Computed values

* Sn2GeSiO8 [P2/m]: DFT-PBEsol directional harmonic mean hole mass ⟨1/mh*⟩⁻¹ 1.378 m_e, G_VRH 115.3 GPa, VRH-averaged elastic modulus E 295.4 GPa, highest phonon frequency at q = 0 for the cell used in the calculation 835.2 cm-1, Hill-averaged Poisson ratio 0.281, longitudinal wave speed cL in a polycrystal 7.794 km s⁻¹
* monoclinic Ga2 Ni5 Pt2 [C2/m]: DFT-r2SCAN D(E) averaged from about 0.2 eV below to about 0.2 eV above EF 1.076 states/eV per atom
* orthorhombic Al2 B2 Ru3(100) surface [Cmmm], slab thickness = 7.6 Å: DFT-PBEsol calculated electronic band gap 0.00 eV
* orthorhombic Ga2 Ru1 [Fddd]: DFT (LDA) (remark: doubtful: it includes the strain energy of another functional's geometry) E_f -0.43 eV per atom; vs observed: formation enthalpy = -123 kJ/mol (give or take 0.017, by direct synthesis calorimetry)
* triclinic B1 S1 Se1 [P1̄]: HSE06+D3 directional harmonic mean hole mass ⟨1/mh*⟩⁻¹ 0.894 m_e
* tetragonal Hg1 Se4 Si1 Tl2(001) surface [I4̄2m], slab thickness = 13.4 Å: DFT-PBEsol workfunction 5.48 eV
* orthorhombic zinc metavanadate [Amm2], neutral O vacancy defect (1-fold site), supercell size: 36 atoms, reference: pure elements: DFT-r2SCAN ΔEf 3.58 eV
* Nb2MoGe2 [P4/mbm]: AM05 V/N 15.8 Å³ per atom
* orthorhombic Hf1 Sb1 Te1(100) surface [Immm], slab thickness = 3.8 Å: TM ionisation energy 4.41 eV
* orthorhombic Mg1 Se4 Ta2 [Pnnm]: PET-MAD-S 1.6+D3(BJ) (machine-learned potential) ΘD (elastic) 306.8 K
* orthorhombic Al9 Ti2 W1 [Fmmm]: EAM (force field) (remark: doubtful: it relaxed to a cell whose proportions differ from the given one's by over 8%) G_VRH 25.76 GPa, VRH-averaged elastic modulus E 69.49 GPa, highest phonon frequency at q = 0 for the cell used in the calculation 298.7 cm-1, formation energy referenced to the I4/mmm phases of TiAl₃ and WAl₃ -16.08 meV atom⁻¹, Hill-averaged Poisson ratio 0.349, longitudinal wave speed cL in a polycrystal 5.081 km s⁻¹
* monoclinic B4 Ti1 V3 [Cm]: DFT-r2SCAN mean V–neighbor distance (7 nearest neighbors) 2.278 Å, mean Ti–neighbor distance (7 nearest neighbors) 2.295 Å
* cubic Co1 Hf1 In1 Ni1 [F4̄3m]: BEEF-vdW net spin moment 0.21 Bohr magnetons per atom
* tetragonal Ag4 Ba1 Zn4 [I4/m]: PET-MAD-S 1.6 (machine-learned potential) V/N 21.1 Å³ per atom
* trigonal B1 In1 P2 [P3m1], In-site Cd (site 1 of 2), 1/8 substitution: DFT-PBEsol D(E) averaged from about 0.4 eV below to about 0.4 eV above EF 0.181 states/eV per atom
* Hf2TaAu [P4/mmm], (110) surface, 11.8 Å film: DFT-r2SCAN workfunction 4.23 eV